Computed values

We ran r2SCAN on the (02-21) surface plane of tellurium(VI) oxide (space group R-3c, no. 167) and found that its surface energy σ is 1.45 J m⁻².

When V5GaC2 (space group Immm, no. 71) is calculated with time-dependent r2SCAN, the position of the main maximum of −Im(1/ε) in TD-DFT is 22.8 eV.

We ran HSE06+D3 on Hf3O3N2 (space group Cmcm, no. 63) and found that its mean atomic volume is 13.7 Å^3/atom.

When CaHf3N4 (space group R-3m, no. 166) (spin-orbit: if heavy) is calculated with Ziman's formula (on r2SCAN's electron-phonon coupling, with PBEsol's spin-orbit correction), the r2SCAN phonon-limited temperature coefficient of resistivity α at 300 K with any correction for spin-orbit coupling is 0.410 % per K.

We ran r2SCAN+rVV10 on HoAlO3 (space group Pnma) and found that its ρ_calc is 7.97 g cm⁻³ and its energy relative to competing phases is -21 meV atom⁻¹.

When Ca2BiMnO6 (space group P2_1/c, no. 14) is calculated with r2SCAN, the mean atomic volume is 12.3 Å^3/atom.

We ran r2SCAN+U on BaCr2O4 (space group Pmmn, no. 59) and found that its highest magnetic moment on any atom is 2.42 μB, its net magnetization is 0.00 T and its min(E_non-FM) − EFM is -21 meV per magnetic atom.

When the (001) surface plane of Ag2HgSiS4 (space group I-42m, no. 121) is calculated with r2SCAN, the IP is 5.19 eV.

We ran r2SCAN on Cu2MgGeSe4 (space group I-4, no. 82) and found that its calculated VBM–CBM gap is 0.52 eV.

We ran HSE06, on the structure from r2SCAN+rVV10, of the electrons alone, at long wavelengths on alpha-SnS (space group Pnma) and found that its HSE06 birefringence is 0.259 and its HSE06 refractive index is 3.448. In the lab, SnS (Pnma) shows a refractive index of 3.6 (single crystal, doped, infrared reflectivity).

When wolframite-type manganese(II) molybdate (space group P2/c, no. 13) is calculated with HSE06 (remark: without spin-orbit coupling), the minimum vertical separation between the two lowest conduction bands near the CBM (HSE06, up to 5 eV) is 0.06 eV.

When Ni6Al2B (space group Fm-3m) is calculated with r2SCAN, Reuss's bound at 300 K, the r2SCAN Reuss-averaged bulk modulus at 300 K is 195.4 GPa.

When Ba2(O2)F2 (space group C2/m, no. 12) is calculated with r2SCAN with the gap of HSE06, with independent particles, the Im(ñ) of the film at 193 nm is 0.11 and the n_film(193 nm) is 1.91.

We ran r2SCAN, for the best-conducting or the mean polarisation on NaSc2S3 (space group P6_3/mmc, no. 194) and found that its photon energy for an interband contribution of 1 to the imaginary permittivity (light polarized along the best-conducting direction or polarization-averaged) is 1.07 eV.

We ran the Boltzmann equation for a metal (r2SCAN, scaled by Ziman's formula, with PBEsol's spin-orbit correction) on HfCu4Be (space group R3m, no. 160) and found that its electrical resistivity due to phonon scattering at 77 K in the Ziman approximation, using r2SCAN with any correction for spin-orbit interaction is 2.50 μΩ·cm.

When FeAs2 (space group Pnnm) is calculated with r2SCAN, the ρ_calc is 7.60 g cm⁻³, the energy relative to competing phases is -42 meV atom⁻¹ and the E_coh is 3.60 eV atom⁻¹. As measured, it has a density of 7.477 g/cm³ (loellingite, X-ray density).

When chalcopyrite AGS (space group I-42d, no. 122) is calculated with HSE06, the magnetic moment is 0.00 μB per atom.

We ran a calculation of effective masses (r2SCAN on HSE06+D3's structure, without spin-orbit coupling) on Dy2GeI2 (space group R-3m) and found that its electron effective mass in the lightest direction is 0.21 m_e, its maximum directional electron effective mass is 9.70 m_e, its electron DOS mass is 1.73 m_e, its energy of the next band above the CBM at the same k-point, relative to the CBM is 2.57 eV, its minimum energy separation to the next conduction band for states near the CBM is 2.48 eV and its absolute CBM offset between spin channels is 0.00 eV.

We ran r2SCAN+rVV10 on PbAl2Br8 (space group C2/m, no. 12) and found that its ρ_calc is 3.99 g cm⁻³, its energy relative to competing phases is 22 meV atom⁻¹ and its E_coh is 3.23 eV atom⁻¹.

We ran r2SCAN on GdGa (space group Cmcm, no. 63) and found that its G is 40 GPa and its elastic modulus (E) is 100 GPa.

We ran perturbation theory (r2SCAN) on Ba3In4O9 (space group R32, no. 155) and found that its high-frequency dielectric constant used as input to AMSET is 4.3.

When the (110) surface plane of NbCuGe (space group P4/nmm, no. 129) is calculated with r2SCAN, the surface energy σ is 1.66 J m⁻².

When ScRhTe (space group F-43m, no. 216) is calculated with DD-RSH-CAM with spin-orbit coupling, the calculated Eg^dir − Eg (DD-RSH-CAM) is 0.00 eV.

We ran r2SCAN+rVV10 on the (101) surface of Ba2CaWO6 (space group I4/m) and found that its surface energy σ is 1.35 J m⁻².

We ran r2SCAN on Zn2AsN3 (space group Cmc2_1, no. 36) and found that its lattice thermal conductivity along the a axis at 300 K from the Boltzmann transport equation with r2SCAN is 37.30 W/mK, its lattice thermal cond. κ_latt ∥ b (T = 300 K, r2SCAN, Boltzmann eq.) is 37.46 W/mK, its κph ∥ c (300 K, BTE, r2SCAN) is 41.11 W/mK, its phonon mean free path at which the normalized cumulative κL reaches 0.5 (BTE with r2SCAN, T = 300 K) is 341.1 nm, its average lattice thermal conductivity κL at 300 K without isotope scattering (Boltzmann transport equation, r2SCAN) is 40.21 W/mK and its proportion of heat-carrying phonon scattering due to four-phonon interactions in an r2SCAN BTE calculation at 300 K is 4.6 %.

When TaNi2Rh (space group Amm2, no. 38) is calculated with r2SCAN, the width of the photon-energy interval showing hyperbolic behaviour is 0.00 eV, the C* (CIE L*C*h) is 1, the L* value is 82, the a* value is -1, the CIE b* is 0.0 and the minimum principal-axis plasma energy ħω_p,min is 2.05 eV.

When hexagonal barium titanium oxide is calculated with a fit to the RPA's screening (on r2SCAN's bands), the screening wavenumber is 1.42 Å⁻¹.

When AgAsSe2 (space group R-3m, no. 166) is calculated with rev-vdW-DF2, the calculated VBM–CBM gap is 0.00 eV. When AgAsSe2 (rocksalt (B1), Fm-3m) is measured, the band gap is 0.9 eV.

When Pd4Ga3Ge (space group R3, no. 146) is calculated with r2SCAN, the mean atomic volume is 14.9 Å^3/atom.

We ran r2SCAN with independent particles and HSE06's gap on Ca3SbBO3 (space group P6_3/mmc, no. 194) and found that its Abbe number Vd is 8.2, its variation of the optical absorption onset with polarisation is 0.01 eV, its independent-particle electronic dielectric constant is 5.06, its photovoltaic efficiency limit for an absorber thickness of 500 nm is 2.4 % and its absorption coefficient at 589 nm is 0.00 per μm.

We ran an optimally tuned hybrid (PBE-based) on Ba3Lu2O6 (space group I4/mmm) and found that its optimally tuned αSR is 25.5 % and its WF spread Ω for the orbital used to tune the hybrid is 1.51 Å².

We ran r2SCAN on Na2AuP (space group Cmcm) and found that its ρ_calc is 5.33 g cm⁻³, its energy relative to competing phases is -92 meV atom⁻¹ and its E_coh is 2.81 eV atom⁻¹.